Formula	Symmetry	System	Functional	Volume [Å³ per atom]	experiment
InS	Pnnm	-	DFT-r2SCAN	25	volume 23.29 Å³/atom (diffraction)
RhTeS2	C2/m	+2.4% biaxial strain in the (001) plane	HISS	21	-
Bi₂Se₂Te	C2/m	-	SevenNet-l3i5+D3(BJ) (machine-learned potential)	30	Bi2Se2Te (R-3m): volume 29.43 Å³/atom (diffraction)
Cs₂HgGeSe₄	I-4	-	DFT-r2SCAN	35	-
BaSr₂NiO₄	C2/c	-	r²SCAN50	16	-
Zr3Zn	I4/mmm	-	vdW-DF3-opt2	20	-
PbTe	P6₃/mmc	+0.8% uniaxial strain along [11-20]	GAM	39	unstrained PbTe (Fm-3m): volume 33.61 Å³/atom (298 K, diffraction)
Hf₂TiS₂Se₄	C2/m	-	r²SCAN+D3(BJ)	23	-
ZnIn₂GeN₄	Pm	-	optB86b-vdW	14	-
MoPt	Amm2	-	DFT-PBEsol	15	-
YCu2Al3	P6/mmm	-	PET-OMAD-S (machine-learned potential)	16	-
Hf₂V₂CN₃	Cmmm	-	HISS	10	-
Pt5Ge	P-1	-	DFT-r2SCAN	15	-
LiAg₃TiSe₄	P-43m	-	MS-B86bl	26	-
Cs2TaOBr3Cl2	Fmm2	-	TM	31	-
Co₂PdPt	P4/mmm	-	MACE-MPA-0 (machine-learned potential)	13	-
CoAlSi	P2₁/m	-	DFT-r2SCAN	13	-
SrRhO₆I	P312	-	DFT-PBEsol	14	-
FrBiBr6	R-3	+0.75% biaxial strain in the (11-20) plane	PBE0-1/3+SOC	41	-
FrCsAt₂	P4/mmm	-	DFT-r2SCAN	54	-
MoNbAl₂	P4/mmm	-	DFT (LDA)	15	-
Sb₂S₂Se	R-3m	at 1.5 GPa	r²SCAN+D3(BJ)	24	-
SrCu2In2	I4/mmm	-	DFT (LDA)	21	-
InGaPSb	Pmm2	-	DFT-r2SCAN	27	-